Computed values

- Rh2Co3Ni in C2/m, +2% uniaxial strain along [001], other dimensions held: HSE06 net magnetic moment μ 1.56 μ_B/atom
- ScPt2Zn in I4/mmm, -1.5% uniaxial strain along [100]: r2SCAN+SOC mean density of states in a window of roughly ±0.2 eV centred on EF 0.297 states/eV per atom, mean magnitude of the group velocity on the Fermi surface 7.141 10⁵ m/s, E_strain 1.482 meV/atom, applied uniaxial stress (σ > 0 for tension) -1.893 GPa
- W3NbTa2 in P4/mmm, tetragonal: r2SCAN atomic volume 16.8 Å³ per atom
- cubic Li3Bi in Fm-3m: r2SCAN lattice parameter a 6.687 angstrom, mass density 5.104 g/cc, mean nearest-neighbor separation 2.896 angstrom, mean interatomic distance between bismuth and its 8 nearest neighbouring atoms 2.896 angstrom; vs experiment: a = 6.708 Å (powder, X-ray diffraction), density 5.03 g/cm³ (cubic, X-ray)
- magnesium boron nitride in P4/mmm, tetragonal, [110], [001] shear strain component = +3.6%: PBEsol E_strain 0.942 meV/atom, σ_shear 0.822 GPa
- SnAgCuY2 in Amm2, orthorhombic, pressurized to 4 GPa: HSE06 (remark: without LO-TO splitting) highest phonon wavenumber at q = 0 (without LO–TO splitting) 197 cm⁻¹
- CrB-type nickel monoboride: WC (remark: doubtful: it includes the strain energy of another functional's geometry) enthalpy of formation -0.30 eV per atom; vs experiment: formation enthalpy -46 kJ/mol (quoted from thermochemical reference data)
- Eu2FeH6 in Fm-3m, +1% biaxial strain in the (001) plane: LC-ωPBE max. atomic spin moment ms 6.861 μB, E_strain 0.919 meV/atom, mean biaxial stress (tension positive) 1.388 GPa
- WTa5N6 in P-6, hexagonal: PBEsol incompressibility 332 GPa
- HgCs2Te in Fm-3m, cubic: DD-PBE0 theoretical lowest direct band-gap energy E_dir 2.815 eV
- Ga2CuRu in P4/mmm, tetragonal, keeping the RuIrGa2 lattice: PBEsol mean nearest-neighbor separation 2.598 angstrom, average nearest-neighbor distance at the 8-coordinate Cu site 2.598 angstrom
- Pt8Co in I4/mmm, tetragonal, biaxially strained by -0.75% in the (001) plane: r2SCAN+rVV10 theoretical band gap Eg 0.00 eV
- Rh2Pt in I4/mmm, tetragonal: r2SCAN basal-plane resistivity scaling figure of merit (ρ0λ) 3.430 10⁻¹⁶ Ω m², ρ0 × λ (∥ c) 4.111 10⁻¹⁶ Ω m²
- Zn2Sr2O2SeTe in P3m1, trigonal: PBEsol incompressibility 56 GPa
- CuHg2BSe4 in I-4: MACE-MPA-0 (machine-learned potential) arithmetic mean of the Voigt and Reuss shear moduli 18.29 GPa, polycrystalline Young's modulus (Hill) 49.54 GPa, elastic stiffness constant C11 76.52 GPa, elastic stiffness constant C12 50.08 GPa, elastic stiffness constant C13 48.81 GPa, elastic stiffness constant C33 63.77 GPa
- SnYLa2N in P4/mmm, tetragonal: PET-OMAD-S (machine-learned potential) arithmetic mean of the Voigt and Reuss shear moduli 25.03 GPa, polycrystalline Young's modulus (Hill) 67.35 GPa, elastic stiffness constant C11 127.7 GPa, elastic stiffness constant C12 23.19 GPa, elastic stiffness constant C13 56.93 GPa, elastic stiffness constant C33 132.4 GPa
- MnGe2I6 in C2/m, monoclinic, keeping the MgGe2I6 lattice: mBJ theoretical band gap Eg 2.15 eV
- MoTiNb2 in C2/m, monoclinic: PBEsol mean density of states in a window of roughly ±0.2 eV centred on EF 1.284 states/eV per atom, mean magnitude of the group velocity on the Fermi surface 4.406 10⁵ m/s, arithmetic mean of the Voigt and Reuss shear moduli 44.59 GPa, polycrystalline Young's modulus (Hill) 123.8 GPa, Drude plasma energy ħω_p averaged over directions 7.237 eV, bulk resistivity × MFP, directional mean 5.043 10⁻¹⁶ Ω m²
- Ir5Ta in Cmmm, orthorhombic, biaxially strained by +0.75% in the (001) plane: r2SCAN mean density of states in a window of roughly ±0.2 eV centred on EF 0.568 states/eV per atom, E_strain 3.330 meV/atom, mean biaxial stress (tension positive) 4.618 GPa
- PtRhLa in Imma, orthorhombic: r2SCAN+SOC atomic volume 19.3 Å³ per atom
- ordered Ba0.5Sr0.5AgSb0.25As0.75 in Cm, monoclinic: PBEsol (remark: doubtful: it relaxed to a cell whose proportions differ from the given one's by over 8%) atomic volume 26.2 Å³ per atom
- LaMg2 in Fd-3m, cubic, keeping the Mg2Y lattice: HSE06 minimum optical phonon frequency ω_min at the Γ point (imaginary modes negative) 56.85 cm⁻¹
- ZnBeSi2As4 in I-4, tetragonal: HSE06 (remark: doubtful) electron effective mass 0.39 m0
- AlZn2V in P4/mmm, tetragonal: OFR2 atomic volume 13.6 Å³ per atom
- BePb3N2O in P4/mmm, tetragonal: PBEsol enthalpy of formation -0.04 eV per atom
- PtMn3 in P63/mmc, hexagonal: r2SCAN+rVV10 theoretical band gap Eg 0.00 eV; vs experiment: PtMn3 (cubic L1_2, Pm-3m): band gap 0 eV (metallic, no gap)
- OsTaLiSi in F-43m, cubic: r2SCAN electron effective mass 0.33 m0
- CdBi2Te2Se2 in C2: PBEsol lattice parameter a 8.559 angstrom, lattice constant b 8.788 angstrom, lattice parameter c 7.054 angstrom, mass density 7.425 g/cc, mean nearest-neighbor separation 2.830 angstrom, conventional-cell β 127.3 °
- K3Fr2I2Br3 in C2/m, monoclinic: r2SCAN+SOC atomic volume 46.5 Å³ per atom
- AlGa3Ca in I4mm, tetragonal: r2SCAN mean density of states in a window of roughly ±0.2 eV centred on EF 0.172 states/eV per atom
- Z phase (CrNbN), [001] axis strained by +2%, remaining dimensions unchanged: PBEsol mean density of states in a window of roughly ±0.2 eV centred on EF 0.368 states/eV per atom, E_strain 6.816 meV/atom, applied uniaxial stress (σ > 0 for tension) 9.745 GPa
- Sn4SSeTe2 in R3m, +2.4% biaxial strain in the (11-20) plane: HSE06 (remark: doubtful: the cells may differ in a second way, such as a distortion that only some of them made, so their differences needn't come from the stated change) theoretical lowest direct band-gap energy E_dir 0.473 eV